[DFT (PBEsol)] Ti₂CN in R3̄m: volume = 10 Å3/atom
[DFT (PBEsol)] LaRuSi in P4/nmm: volume = 21 Å3/atom; vs experiment: volume = 20.92 Å³/atom (diffraction)
[BLYP] c-boron nitride, -1% isotropic strain within the (001) plane: volume = 6 Å3/atom; vs experiment: unstrained BN (F-43m): volume = 5.91 Å³/atom (diffraction)
[DFT (PBEsol)] BeH2 in P3121: volume = 7 Å3/atom; vs experiment: BeH2 (Ibam): volume = 8.09 Å³/atom (diffraction)